DFT (r2SCAN) run on hexagonal SiO₂ in P6₃22, No. 182, substitutional rhenium impurity at the silicon site, 25% Re finished: calculated largest spacing between adjacent energy levels near the Fermi level = 3.200 eV; vs measured: undoped SiO2 (phase not stated): band gap 9.0 eV (indirect)
hybrid DFT (HSE06) run on monoclinic CsAuSe₂S in C2/c, No. 15, neutral selenium vacancy, 30-atom cell finished: calculated largest spacing between adjacent energy levels near the Fermi level = 2.102 eV, calculated occupied-unoccupied gap = 2.102 eV
hybrid DFT (HSE06) run on orthorhombic ordered In₀.₃₇₅Ga₀.₅Al₀.₁₂₅As in Amm2, No. 38, neutral aluminum on the indium site (site 1 of 3), 32-atom cell finished: calculated largest spacing between adjacent energy levels near the Fermi level = 1.072 eV, calculated occupied-unoccupied gap = 1.072 eV
vdW-DF-C09 run on triclinic NaAuI₄O₁₂ in P1, No. 1, substitutional titanium impurity at the iodine site (site 2 of 4), 1 in 8 (remark: doubtful) finished: calculated largest spacing between adjacent energy levels near the Fermi level = 0.872 eV; vs measured: undoped NaAuI4O12 (P1): band gap 2.6 eV
HISS run on BaLaZnNbO6 in P1, S substituting for O (site 3 of 6), 1 in 24 finished: calculated largest spacing between adjacent energy levels near the Fermi level = 5.067 eV, calculated occupied-unoccupied gap = 5.067 eV
r2SCAN+rVV10 run on tetragonal HfSiO₄ in I4₁/amd, No. 141, substitutional copper impurity at the hafnium site, 1 in 8 finished: calculated largest spacing between adjacent energy levels near the Fermi level = 4.725 eV, calculated occupied-unoccupied gap = 0.000 eV; vs measured: undoped HfSiO4 (amorphous): band gap 6.0 eV
hybrid DFT (HSE06) run on monoclinic Ga₂AlBAs₄ in Cm, No. 8, substitutional carbon impurity at the arsenic site (site 1 of 4), 1 in 36 finished: calculated largest spacing between adjacent energy levels near the Fermi level = 1.252 eV, calculated occupied-unoccupied gap = 0.000 eV
hybrid DFT (HSE06) run on Ruddlesden-Popper Ba2SnO4 in I4/mmm, Ti substituting for Sn, 1 in 5 finished: calculated largest spacing between adjacent energy levels near the Fermi level = 4.747 eV, calculated occupied-unoccupied gap = 4.747 eV
HSEsol run on Hf4S3Se5 in Pm finished: calculated largest spacing between adjacent energy levels near the Fermi level = 1.150 eV, calculated occupied-unoccupied gap = 1.150 eV
PBEsol0 run on triclinic ordered Hg₀.₂₅Zn₀.₇₅Te in P1, No. 1 finished: calculated largest spacing between adjacent energy levels near the Fermi level = 2.068 eV, calculated occupied-unoccupied gap = 2.068 eV
hybrid DFT (HSE06) run on trigonal InSiTe₃ in P-31m, No. 162, substitutional molybdenum impurity at the indium site, 1 in 6 finished: calculated largest spacing between adjacent energy levels near the Fermi level = 0.846 eV, calculated occupied-unoccupied gap = 0.846 eV, total magnetic moment per cell = 3 μB, largest on-site spin moment = 2.487 μB
hybrid DFT (HSE06) run on Rh2O3(II)-type Al₂O₃, substitutional arsenic impurity at the aluminum site, 1 in 16 finished: calculated largest spacing between adjacent energy levels near the Fermi level = 5.375 eV, calculated occupied-unoccupied gap = 5.375 eV; vs measured: undoped Al2O3 (phase not stated): band gap 8.7 eV (approximate value)
B1WC run on ferroelectric LiTaO₃ in R3c, No. 161, substitutional nickel impurity at the tantalum site, 1 in 8 finished: calculated largest spacing between adjacent energy levels near the Fermi level = 1.999 eV, calculated occupied-unoccupied gap = 0.601 eV, total magnetic moment per cell = 1 μB, largest on-site spin moment = 0.175 μB; vs measured: undoped LiTaO3 (R3c): band gap 4.7 eV
hybrid DFT (HSE06) run on hexagonal ordered Cs₀.₅Rb₀.₅LaO₂ in P-6m2, No. 187, neutral cesium vacancy, 32-atom cell (remark: doubtful: the k-mesh, or the interpolation on it, may be too coarse) finished: calculated largest spacing between adjacent energy levels near the Fermi level = 4.384 eV
r2SCAN+rVV10 run on orthorhombic ordered HfSn₀.₅Ge₀.₅O₄ in Pmmm, No. 47 finished: calculated largest spacing between adjacent energy levels near the Fermi level = 2.300 eV, calculated occupied-unoccupied gap = 2.300 eV
GW (G0W0@r2SCAN) run on tetragonal Rb₂ZrBr₆ in I4/m, No. 87, substitutional cesium impurity at the rubidium site, 1 in 8 finished: calculated largest spacing between adjacent energy levels near the Fermi level = 5.057 eV, calculated occupied-unoccupied gap = 5.057 eV
TASK run on tetragonal BaHfN₂ in P4/nmm, No. 129, substitutional indium impurity at the hafnium site, 1 in 8 (remark: doubtful: the moment doesn't fit the electron count, so bands are partly filled on this k-mesh) finished: calculated largest spacing between adjacent energy levels near the Fermi level = 2.690 eV, calculated occupied-unoccupied gap = 0.000 eV; vs measured: undoped BaHfN2 (P4/nmm): band gap 2.17 eV (polycrystal, optical absorption edge)
hybrid DFT (HSE06) run on orthorhombic CsKZnSn in Amm2, No. 38, substitutional sodium impurity at the potassium site, 1 in 8 finished: calculated largest spacing between adjacent energy levels near the Fermi level = 0.721 eV, calculated occupied-unoccupied gap = 0.721 eV
hybrid DFT (HSE06) run on hexagonal Cs₂Ni₃S₄ in P6₃/mmc, No. 194, substitutional selenium impurity at the sulfur site (site 1 of 2), 1 in 16 finished: calculated largest spacing between adjacent energy levels near the Fermi level = 2.248 eV, calculated occupied-unoccupied gap = 2.248 eV
DFT (LDA) run on ordered inverse spinel Zn₂TiO₄ finished: calculated largest spacing between adjacent energy levels near the Fermi level = 2.436 eV, calculated occupied-unoccupied gap = 2.436 eV; vs measured: Zn2TiO4 (cubic inverse spinel, Fd-3m): optical gap 3.56 eV (direct Tauc plot, phase assigned within multiphase powder, diffuse reflectance Tauc plot)
GW (G0W0@r2SCAN) run on MgGeP2 in I-42d finished: calculated largest spacing between adjacent energy levels near the Fermi level = 1.945 eV, calculated occupied-unoccupied gap = 1.945 eV; vs measured: MgGeP2 (sphalerite, F-43m): band gap 2.0 eV
DFT (LDA) run on CaC₂-III, substitutional nitrogen impurity at the carbon site (5-fold site), 1 in 16 finished: calculated largest spacing between adjacent energy levels near the Fermi level = 1.823 eV, calculated occupied-unoccupied gap = 0.000 eV
rev-vdW-DF2 run on orthorhombic BrCl in Cmcm, No. 63, neutral chlorine vacancy, 32-atom cell finished: calculated largest spacing between adjacent energy levels near the Fermi level = 1.534 eV, calculated occupied-unoccupied gap = 0.000 eV
DD-PBE0 run on trigonal MgBeZn₂Te₄ in P3m1, No. 156, neutral tellurium vacancy (next to 3 Mg and 1 Zn), 32-atom cell finished: calculated largest spacing between adjacent energy levels near the Fermi level = 2.078 eV, calculated occupied-unoccupied gap = 2.078 eV
B3PW91 run on hexagonal GeSi₅ in P6₃mc, No. 186, neutral silicon on the germanium site, 48-atom cell finished: calculated largest spacing between adjacent energy levels near the Fermi level = 1.459 eV, calculated occupied-unoccupied gap = 1.459 eV
r2SCAN+D4 run on orthorhombic Fr₄AuCl₃ in Cmmm, No. 65, neutral francium vacancy (next to 1 Au and 5 Cl), 32-atom cell finished: calculated largest spacing between adjacent energy levels near the Fermi level = 3.482 eV, calculated occupied-unoccupied gap = 0.000 eV
HISS run on HfGe2Si3N8 in C2/m finished: calculated largest spacing between adjacent energy levels near the Fermi level = 3.207 eV, calculated occupied-unoccupied gap = 3.207 eV
hybrid DFT (HSE06) run on Ga5Al2Sb7 in I-4m2, Te substituting for Sb (site 4 of 4), 1 in 14 finished: calculated largest spacing between adjacent energy levels near the Fermi level = 0.865 eV, calculated occupied-unoccupied gap = 0.000 eV
HSE06+D3(BJ) run on triclinic ZrSe₂Br₂ in P-1, No. 2 finished: calculated largest spacing between adjacent energy levels near the Fermi level = 2.030 eV, calculated occupied-unoccupied gap = 2.030 eV
HSE06+D3(BJ) run on trigonal ZrSSe in P3m1, No. 156, substitutional chlorine impurity at the selenium site (site 5 of 5), 1 in 15 (remark: doubtful) finished: calculated largest spacing between adjacent energy levels near the Fermi level = 0.883 eV, total magnetic moment per cell = 0.500 μB, largest on-site spin moment = 0.107 μB; vs measured: ZrSSe (P-3m1): band gap 1.46 eV (single crystal, n-type, approximate)
DFT (r2SCAN) run on M'-GdTaO₄ finished: calculated largest spacing between adjacent energy levels near the Fermi level = 4.494 eV, calculated occupied-unoccupied gap = 4.494 eV
r2SCANh run on ilmenite LiNbO₃, substitutional lead impurity at the niobium site, 1 in 8 finished: calculated largest spacing between adjacent energy levels near the Fermi level = 3.318 eV, calculated occupied-unoccupied gap = 0.000 eV, total magnetic moment per cell = 1 μB, largest on-site spin moment = 0.156 μB; vs measured: undoped LiNbO3 (R3c): optical gap 3.81 eV (powder, direct allowed Tauc fit, UV-Visible Tauc plot)